Simulation summary

With HSE06, we obtain for LuInOSe2 in P4/nmm an electron effective mass of 0.18 m_e. With PBEsol, we obtain for Ir2FeNi in I-4m2 a density of states within about 0.2 eV of the Fermi level of 1.317 states/eV per atom, a mean Fermi velocity of 2.644 10⁵ m/s, a spin polarisation near the Fermi level of -19.68 %, a shear modulus (Hill average) of 139.8 GPa, a Young's modulus (Hill average) of 358.7 GPa and an elastic constant C11 of 379.2 GPa. With SevenNet-0 (machine-learned potential), we obtain for CaAg2AlS4 in I-42m a formation energy of -0.8 eV/atom. Calculations on Mg2Cd3S5 in R3m (pressurized to 2 GPa) with r²SCAN+D4 yield a mean electronic relative permittivity of 4.709, a long-wavelength refractive index (mean over directions) of 2.170 and a birefringence (extraordinary less ordinary index) of -0.011. With PBEsol, we obtain for Ta2Ti3Mn in R-3m a bulk modulus of 173 GPa. With LDA, we obtain for HgSnS2 in P63mc a lowest optical phonon at the zone centre (negative if imaginary) of 15.71 cm⁻¹. Calculations on C40 VSi2 in P6222 with PBEsol yield a volume of 12 Å³/atom. In experiments on it, the volume is 12.82 Å³/atom (diffraction). With HSEsol+SOC, we obtain for Cs2ScInBr6 in R-3 a theoretical smallest direct gap of 3.255 eV.